We ran AM05 on intermetallic Mn3CoGa4 [P4/mmm] and found that its theoretical band gap is 0.0 eV.

When TaSn2S3Se3 [P3m1] (on the lattice of TaPt2S3Se3) is calculated with HSE06+D3(BJ), the theoretical band gap is 0.0 eV.

We ran HSE06 on CdMg3S4 [Pmm2] and found that its theoretical band gap is 3.6 eV.

We ran HSE06 on Ga5P2AsSb2 [I-4m2] and found that its theoretical band gap is 1.1 eV.

We ran HSE06 on CoFe2Zn [P4mm] and found that its theoretical band gap is 0.0 eV.

We ran OFR2 on intermetallic LaAu4Ag [F-43m] and found that its theoretical band gap is 0.0 eV.

When intermetallic TaCo [Pm-3m] (-3% biaxial strain in the (001) plane, other dimensions held) is calculated with HSE06 (remark: not the ground state), the theoretical band gap is 0.0 eV.

We ran HSE06 on Mg2Cd2HgTe5 [Cm] (-2% biaxial strain in the (001) plane) and found that its theoretical band gap is 1.7 eV.

When cubic ZrCuF6 is calculated with r2SCAN, the theoretical band gap is 0.0 eV.

When intermetallic Ba6MgAg [I4/mmm] is calculated with MS-B86bl, the theoretical band gap is 0.0 eV.

When Cr2Au5Si [Pbam] is calculated with PBEsol (remark: not the ground state), the theoretical band gap is 0.0 eV.

We ran rev-vdW-DF2 on Ru2SiGe [Fm-3m] and found that its theoretical band gap is 0.0 eV. Experimentally, RuSi0.5Ge0.5 (alloy, P213) has a band gap of 0.2 eV (electrical transport).

We ran HSE06 on intermetallic Ti6AlPb [P-6m2] and found that its theoretical band gap is 0.0 eV.

We ran r2SCAN on intermetallic Nb2Cu3Ti [P63/mmc] and found that its theoretical band gap is 0.0 eV.

When TiZr3S6Se2 [R-3m] is calculated with HSE06, the theoretical band gap is 0.6 eV.

When Mn4Pd8MgGaBi2 [C2/m] is calculated with HSE06, the theoretical band gap is 0.0 eV.